Q: What does optB88-vdW give for rhombohedral MoSTe (R3m, rhombohedral)?
A: The lowest optical phonon at the zone centre (negative if imaginary) is 155.4 cm⁻¹.

Q: What does SCAN give for rhombohedral In3GaO6 (R3, rhombohedral) (-1.6% (0001) biaxial strain) (remark: doubtful)?
A: The hole mass (harmonic mean over directions) is 1.524 m_e.

Task: estimate the PET-OMat-S (machine-learned potential) result for InAlPSb (R3m).
Answer: elastic constant C44 25.26 GPa, Poisson's ratio (Hill average) 0.267, Vickers hardness (empirical estimate) 4.392 GPa, longitudinal speed of sound in a polycrystal 4.593 km/s, transverse speed of sound in a polycrystal 2.591 km/s and elastic Debye temperature 281.8 K

Task: estimate the mBJ result for tetragonal MgCr2O4 (I4_1/amd, tetragonal).
Answer: hole mass (harmonic mean over directions) 2.518 m_e and largest spin moment on one atom 2.738 μB
Experiment gives it an ordered moment of 1.94 μB (for Cr, neutron diffraction).

Task: estimate the PBE result for Li4WO4 (I4/m).
Answer: formation energy -1.95 eV/atom

Q: What does GW (G0W0@PBEsol) give for GaNbO4 (P-4m2)?
A: The computed band gap is 3.69 eV.

Q: What does CHGNet 0.3.0+D3(BJ) (machine-learned potential) give for orthorhombic Mo3WSe8 (Pmm2, orthorhombic) (-0.75% (010) biaxial strain)?
A: The energy relative to the unstrained cell is 1.731 meV/atom and the mean in-plane stress, positive in tension is -1.882 GPa.

Task: estimate the PBEsol result for monoclinic Au3InSb (P2/m, monoclinic) (under uniaxial strain of -1.5% in the [001] direction).
Answer: longest distance from In to its first shell of neighbours 3.497 Å and mean transverse strain 0.595 %